Simulation summary

Formula & Symmetry & System & Theory & Remark & Calculated direct band gap [eV] & experiment \\
\hline
rhombohedral LiSbS₂ & R3̄m & - & RPBE & - & 1.013 & - \\
orthorhombic Li₂AgSb & Cmcm & - & HSE06@PBE & - & 0.577 & - \\
monoclinic Hf₂TiGeO₈ & P2 & - & r2SCAN meta-GGA & - & 3.508 & - \\
monoclinic Hg₃S₂Se & C2 & - & GW (G0W0@PBE) & - & 1.592 & - \\
rutile-type SiO₂ & - & - & r²SCAN+D4 & - & 5.957 & optical gap 8.75 eV (single crystal, 290 K, optical absorption threshold) \\
orthorhombic Ba₄SnZr₅O₁₅ & Cmmm & - & HSE06@PBE & - & 4.267 & - \\
tetragonal SnCdO₂ & P4mm & - & DFT-LDA & - & 0.961 & - \\
trigonal GaBP₂ & P3m1 & -1.6% biaxial strain in the (0001) plane & DFT-LDA & doubtful: the gap is so narrow that the bands may be crossed or inverted & 1.103 & - \\
TlNbC2 & P63mc & - & GW (G0W0@PBEsol) & - & 0.573 & - \\
tetragonal KNaAl₂Te₄ & I422 & +1.5% uniaxial strain along [001] & vdW-DF-cx & - & 1.505 & - \\
monoclinic HfS₃ & P2₁/m & +3% biaxial strain in the (001) plane & GW (G0W0@PBE) & - & 2.069 & HfS3 (monoclinic ZrSe3-type, P21/m): smallest direct gap 2.3 eV (nanostructure, UV-vis-NIR absorption) \\
orthorhombic SnGeN₂ & Ima2 & -0.5% biaxial strain in the (001) plane & SCAN & - & 1.750 & - \\